Ta2FeIr2CoAl2 (space group P-4m2, No. 115) was studied in HSE06 (remark: doubtful), where its ΔE_f equals -0.77 eV per atom. F (space group Cmce, No. 64) (6 GPa) was studied in LDA, where its theoretical band-gap energy equals 2.74 eV. When AgInSe2 (I-42d) is measured, the volume is 27.27 Å³/atom (diffraction). Within r²SCAN, chalcopyrite AgInSe2 is found to have a V/N of 28.1 Å³ per atom. C7H5I2NO2 (space group P-1, No. 2) was studied in HSE06+D3(BJ), where its theoretical band-gap energy equals 3.63 eV.